| Crystal | Space group | Case | experimental value | Functional | Remark | Result |
|---|---|---|---|---|---|---|
| In6BiSb2Se3 | C2/m | - | - | HSE06 | - | average volume per atom 26.8 Å³/atom |
| langasite Ba3Fe3Si2TaO14 | - | - | a = 8.523, c = 5.235 Å (295 K, X-ray powder diffraction) | r2SCAN | not the ground state | a 8.583 Å; c-axis length 5.244 Å |
| La2Hf2O5Se2(101) | I4/mmm | slab thickness = 4.0 Å | - | HSE06 | - | valence band maximum below the vacuum level 5.48 eV |
| In2GaTeSe2 | - | neutral indium vacancy (site 1 of 4) in a sheet, 36-atom host supercell, chemical potentials taken from the elemental phases | - | r2SCAN+rVV10 | doubtful: it includes the strain energy of another functional's geometry | ΔE_f 3.61 eV |
| Ta5WC6 (tantalum tungsten carbide) | C2/m | germanium on the carbon site (next to 4 Ta and 2 W), 1-in-18 replacement | - | r2SCAN+SOC | - | electronic density of states near the Fermi level (within about 0.4 eV) 0.338 states/eV per atom |
| ordered Sc2Te1.75Se1.25 | Pm | - | - | PBEsol | - | E_f -1.35 eV per atom |
| Mn4GeS8(001) | F-43m | slab thickness = 13.9 Å | - | r2SCAN+rVV10 | - | electronic density of states near the Fermi level (within about 0.2 eV) 0.402 states/eV per atom; spin polarization near the Fermi level 80.81 %; largest single-site spin moment (m_max) 3.892 Bohr magnetons |
| ordered Zn0.375Cd0.625S | Cm | - | - | PBEsol | - | hole effective mass m_h* harmonically averaged over directions 0.370 mₑ; enthalpy of mixing ΔH_mix from the P63mc end members ZnS and CdS 15.20 meV per atom |
| ordered Sn0.5Si1.5GeC(110) | Fmm2 | slab thickness = 7.4 Å | - | LDA | doubtful: it includes the strain energy of another functional's geometry | specific surface energy 1.22 J/m² |
| intermetallic Mg2Rh3In(100) | Cmmm | slab thickness = 11.0 Å | - | LDA | - | work function 4.66 eV |
| FeSi2 | Fm-3m | (110) surface, 9.4 Å film | - | r2SCAN | - | ⟨d_NN⟩ 2.289 Å; film thickness t from the outermost nuclear positions 7.711 Å; minimum nearest-neighbour distance 2.246 Å |
| Ta19MoNb4C12 (tantalum molybdenum niobium carbide) | P3m1 | - | - | HISS | - | electronic density of states near the Fermi level (within about 0.4 eV) 0.225 states/eV per atom |
| BaAg2SiSe2Te2 | C2 | bismuth on the selenium site, 1-in-8 replacement | - | r2SCAN+SOC | doubtful: it includes the strain energy of another functional's geometry | ΔE_sub 2.12 eV |
| intermetallic Pd8AgZn2 | C2/m | - | - | r2SCAN | - | a 13.78 Å; b lattice parameter 3.961 Å; c-axis length 6.299 Å |
| intermetallic Sc2Rh4TlAl | P4/mmm | - | - | HSE06 | - | average volume per atom 15.7 Å³/atom |
| V4AlC2P(11-20) | P-6m2 | slab thickness = 5.9 Å | - | LDA | doubtful: it includes the strain energy of another functional's geometry | specific surface energy 3.17 J/m² |
| Bi2Sn3As6 (bismuth tin arsenide) | Cm | lead on the tin site (site 3 of 3), 1-in-9 replacement | - | HSE06 | - | electronic density of states near the Fermi level (within about 0.4 eV) 0.208 states/eV per atom |
| L12 Ni3Ge | - | - | - | LDA | - | electronic density of states near the Fermi level (within about 0.2 eV) 0.588 states/eV per atom; ⟨v_F⟩ 1.441 10⁵ m/s |
| LiAc2FeO6 (lithium actinium iron oxide) | Fm-3m | neutral oxygen vacancy, simulation box of 40 atoms | - | r2SCAN | not the ground state | average nearest-neighbor outward relaxation at the defect site 0.082 Å; maximum change in position of a host atom 0.209 Å |
| Mn2Ga2Si (manganese gallium silicide) | - | (0001) slab, thickness t ≈ 10 Å (ordered-cell indices), Pb substitution at the outermost Ga sites | - | SOGGA | - | electronic density of states near the Fermi level (within about 0.2 eV) 0.548 states/eV per atom; spin polarization near the Fermi level 0.37 %; largest single-site spin moment (m_max) 2.017 Bohr magnetons |
| CaAlSi (calcium aluminum silicide) | I4_1md | (110) facet, slab thickness = 13.4 Å | - | r2SCAN+D3(BJ) | doubtful: it includes the strain energy of another functional's geometry | specific surface energy 1.11 J/m² |
| intermetallic MgLaRu | P31m | - | - | BEEF-vdW | - | electronic density of states near the Fermi level (within about 0.4 eV) 0.597 states/eV per atom |
| RuIr2Si2 (ruthenium iridium silicide) | P-3m1 | palladium on the iridium site, 1-in-12 replacement | - | r2SCAN | - | a 3.970 Å; c-axis length 5.135 Å; average nearest-neighbor distance at the 11-coordinate dopant site 2.696 Å; relative variation of the volume per atom 0.198 % |
| intermetallic GdRu4Sn6(001) | I-42m | slab thickness = 9.8 Å | - | PBEsol | - | total magnetic moment per atom 0.66 μ_B/atom |
| intermetallic IrAg2Zn5 | C2/m | platinum on the iridium site, 1-in-4 replacement | - | PBEsol | - | ΔE_sub -0.61 eV |
| FrKCl2 (francium potassium chloride) | R-3m | - | - | HSE06 | - | E_f -2.03 eV per atom |
| MgCd5S6 (magnesium cadmium sulfide) | P3m1 | arsenic on the sulfur site (site 2 of 6), 1-in-18 replacement | - | HSE06 | - | computed largest eigenvalue gap in the neighborhood of the Fermi level 1.689 eV; computed energy of the lowest unoccupied state relative to the highest occupied state 0.000 eV |
| Pt5Al | P4/mmm | (101) surface, 10.8 Å film | - | r2SCAN | - | specific surface energy 1.63 J/m² |
| HfNi2Te3 (hafnium nickel telluride) | C2/m | (001) facet, slab thickness = 7.1 Å | - | PBEsol | - | electronic density of states near the Fermi level (within about 0.2 eV) 0.743 states/eV per atom |
| intermetallic AgAl7(11-20) | R-3m | slab thickness = 4.3 Å | - | HSEsol | doubtful: it includes the strain energy of another functional's geometry | specific surface energy 1.12 J/m² |
| MgFeCr3AlO8 | R3m | nitrogen on the oxygen site (next to 3 Cr and 1 Fe), 1-in-16 replacement | - | r2SCAN | not the ground state; doubtful: the run may have ended in a false, metastable or unconverged electronic or spin state | electronic density of states near the Fermi level (within about 0.4 eV) 0.203 states/eV per atom; spin polarization near the Fermi level -89.95 %; largest single-site spin moment (m_max) 3.650 Bohr magnetons |
| Ba12Sr3PTe14 | Fmm2 | - | - | r2SCAN | - | a 6.966 Å; b lattice parameter 20.92 Å; c-axis length 34.84 Å |